Simulation summary

Calculations on molybdenum replacing indium in InAlO$_3$ (R32) (1 in every 8 substituted) with PBEsol (remark: doubtful) yield a largest spin moment on one atom of 2.360 μB. With PBEsol, we obtain for mercury replacing lithium in rocksalt LiH (1 in every 27 substituted) a largest spin moment on one atom of 0.195 μB. With PBE, we obtain for vanadium replacing hafnium (next to 4 N and 2 O) in Hf$_5$N$_5$O$_2$ (C2/m) (1 in every 15 substituted) (remark: doubtful) a largest spin moment on one atom of 1.292 μB. In experiments on MnF2 (P42/mnm), the ordered moment is 5 μB (rutile, for Mn). Calculations on rutile MnF2 (P42/mnm) with r²SCAN yield a largest spin moment on one atom of 4.216 μB. With LDA, we obtain for MgMnTi$_2$O$_6$ (R3) a largest spin moment on one atom of 4.593 μB. Experimentally, MnCO3 (R-3c) has an ordered moment of 5 μB (calcite, for Mn). With PBE+U, we obtain for rhodochrosite (manganese carbonate) a largest spin moment on one atom of 4.680 μB. With LDA, we obtain for the Mn$_2$V$_2$O$_7$ (010) surface (C2/m) (8.5 Å thick film) a largest spin moment on one atom of 4.016 μB. Calculations on Y$_2$TiNiO$_6$ (P2$_1$/c) with RPBE yield a largest spin moment on one atom of 1.539 μB. Calculations on a neutral vacant zirconium site in ordered Hf$_{0.5}$Zr$_{0.5}$O$_2$ (Cmmm) (supercell size: 24 atoms) with PBE yield a largest spin moment on one atom of 0.668 μB. With r²SCAN+rVV10, we obtain for ScLaBiFeO$_6$ (R3) (remark: not the ground state) a largest spin moment on one atom of 3.859 μB and an energy of mixing from ScBi2FeO6 and ScLa2FeO6 in the R3 structure of 6.694 meV/atom. Calculations on CeCu2SiGe (No. 107) with PBEsol yield a largest spin moment on one atom of 0.224 μB. Calculations on C substituting for N (site 6 of 6) in Al5GaN6 (P3m1) (1 in 24) with r²SCAN yield a largest spin moment on one atom of 0.391 μB. Calculations on MnSe (C2/m) (+2% biaxial strain in the (11-20) plane) with r²SCAN yield a largest spin moment on one atom of 4.307 μB. With PBEsol, we obtain for lead replacing aluminum in A15 V$_3$Al (1 in every 8 substituted) a largest spin moment on one atom of 0.000 μB. With HSE06, we obtain for H4FeO2Cl2 (C2/m) a largest spin moment on one atom of 3.678 μB. With rSCAN, we obtain for KMnO2 (Pnma) a largest spin moment on one atom of 3.549 μB. Experimentally, CuV2O6 (P-1) has an ordered moment of 0.72 μB (triclinic, for Cu, 0 K, powder neutron diffraction with NMR extrapolation). Calculations on CuV$_2$O$_6$ (P-1) with LDA+U yield a largest spin moment on one atom of 0.645 μB. Calculations on the (0001) surface of ilmenite NiTiO3 (R-3) (13.6 Å film) with PBEsol (remark: not the ground state) yield a largest spin moment on one atom of 1.442 μB. Calculations on the ordered MnS$_{0.5}$Te$_{0.5}$ (11-20) surface (R3m) (8.3 Å thick film) with PBE yield a largest spin moment on one atom of 4.381 μB. Calculations on a sheet of GeCrTe3 (R-3) (2 layers) with LDA yield a largest spin moment on one atom of 3.265 μB. Calculations on MgFeF$_4$ (Cmmm) with PBE yield a largest spin moment on one atom of 3.844 μB. Calculations on Sr2LaRuO6 (No. 148) with HSE06@PBE yield a largest spin moment on one atom of 2.010 μB. With BLYP, we obtain for Li6VCl8 (Fm-3m) a largest spin moment on one atom of 2.437 μB. With r²SCAN, we obtain for tantalum replacing ruthenium in pyrite-type RuSe$_2$ (1 in every 8 substituted) (remark: doubtful) a largest spin moment on one atom of 1.105 μB. With PBEsol, we obtain for CoCuRh4O8 (No. 216) a largest spin moment on one atom of 2.292 μB and an energy of mixing from CuRh2O4 and CoRh2O4 in the Fd-3m structure of -8.214 meV/atom. Calculations on a 2D slab of NiTiCl$_6$ (R3) (layer count 1) with LDA yield a largest spin moment on one atom of 1.378 μB. As measured, Ni2GeO4 (Fd-3m) has an ordered moment of 2.2 μB (spinel, for Ni, neutron diffraction). With PBEsol, we obtain for spinel Ni$_2$GeO$_4$ a largest spin moment on one atom of 1.538 μB. With PBE, we obtain for a 2D slab of MnPSeS$_2$ (remark: not the ground state) a largest spin moment on one atom of 3.972 μB. Calculations on silicon replacing boron in zircon-type BTaO$_4$ (1 in every 6 substituted) with PBEsol yield a largest spin moment on one atom of 0.180 μB. With PBEsol, we obtain for a slab cut parallel to the (110) plane of BeFeNiSi (thickness ≈ 8 Å, Ga substituted for the outermost Be) (remark: doubtful) a largest spin moment on one atom of 0.260 μB. With PBEsol, we obtain for a 2D slab of Cr$_4$S$_3$OBr$_4$ a largest spin moment on one atom of 2.776 μB and an energy of mixing from CrSBr and CrOBr as such sheets of 70.33 meV/atom. Calculations on a neutral vacant indium site in ordered In$_{0.5}$Al$_{0.5}$P$_{0.5}$Sb$_{0.5}$ (R3m) (supercell size: 28 atoms) with HSE06 yield a largest spin moment on one atom of 0.354 μB.